[PET-OMat-S (machine-learned potential)] AlNi2Ga [#225]: shear modulus (VRH average) = 56.71 GPa, Hill Young's modulus E_H = 151.7 GPa, elastic stiffness constant C11 = 186.0 GPa, elastic stiffness constant C12 = 140.9 GPa, elastic stiffness constant C44 = 103.2 GPa, ν_H = 0.338
[GW (G0W0@LDA)] AlInPAs [#25], +3% strain along [001], no Poisson relaxation: calculated E_g (direct) = 1.211 eV
[PBEsol] Ag4Pd5 [#12]: volume per atom = 15.4 Å3/atom
[r²SCAN] MnTiO3 [#161]: maximum atom-resolved spin moment = 4.431 Bohr magnetons; vs experiment: ordered moment 3.9 μB (for Mn, at 2 K, by neutron diffraction)
[LDA] PtFe4Hf [#216], ↑↑ spin arrangement: magnetic moment = 1.28 μB per atom
[HSE06] Ni4ZrHf [#216]: calculated electronic band gap = 0.00 eV
[AM05] Mo2PbK2O8 [#166] (remark: doubtful: it includes the strain energy of another functional's geometry): E_form = -2.02 eV/atom
[LDA] C8H4N2S2 [#14], at 4 gigapascals: harmonic mean of the directional hole effective masses = 1.800 m₀